In experiments on Mn2V2O7 (C2/m), the volume is 12.85 Å³/atom (diffraction). At the DFT (r2SCAN) level, thortveitite-type manganese pyrovanadate shows a volume of 12.4 Å³ per atom.
At the DFT (PBEsol) level, Ge4SSeTe2 (R3m) (ordering with R3m symmetry, 40% of pairs unlike) shows a volume of 23.3 Å³ per atom.
Experiment gives CuSbS2 (Pnma) a volume of 20.69 Å³/atom (diffraction). At the MACE-MPA-0 (machine-learned potential) level, chalcostibite copper antimony disulfide shows a volume of 21.4 Å³ per atom.
At the DFT (PBEsol) level, HfZr2Pt4Ge4 (Immm) (at 2 GPa) shows a volume of 16.7 Å³ per atom.
In experiments on CuO (C2/c), the volume is 9.85 Å³/atom (diffraction). At the DFT (PBEsol) level, CuO (C2/m) shows a volume of 9.8 Å³ per atom.
According to DFT (r2SCAN), Mg2Hg3S5 (I-4m2) has a volume of 24.6 Å³ per atom.
According to HISS+SOC, Ti6Ga2O (Fm-3m) has a volume of 14.5 Å³ per atom.
At the r2SCAN+D3(BJ) level, YCuP2Te6 (P-31c) shows a volume of 30.3 Å³ per atom.
Experimentally, unstrained ZnS (P63mc) has a volume of 19.81 Å³/atom (diffraction). At the PET-OMAD-S (machine-learned potential) level, ZnS (zinc sulphide) (P3m1) ((10-10) in-plane biaxial strain of +1%) shows a volume of 19.4 Å³ per atom.
At the DFT (PBEsol) level, MgSc2CSn (P4/mmm) shows a volume of 17.7 Å³ per atom.
According to Stillinger-Weber (force field), CdZn5Se4Te2 (P31m) ((0001) in-plane biaxial strain of -0.8%) has a volume of 25.3 Å³ per atom.
At the DFT (PBEsol) level, YScNb3C4 (Cm) ((001) in-plane biaxial strain of +1.2%) shows a volume of 13.5 Å³ per atom.
According to DFT (PBEsol), Ti10ON (P-1) (+2% uniaxial strain along [001]) has a volume of 14.7 Å³ per atom.
At the SevenNet-0 (machine-learned potential) level, Y3C2 (R-3m) ((11-20) in-plane biaxial strain of +1.6%) shows a volume of 21.4 Å³ per atom.
At the DFT (PBEsol) level, Cs5AuAsP (R3m) shows a volume of 37.4 Å³ per atom.
At the SCAN level, TaPd (R-3m) shows a volume of 16.0 Å³ per atom.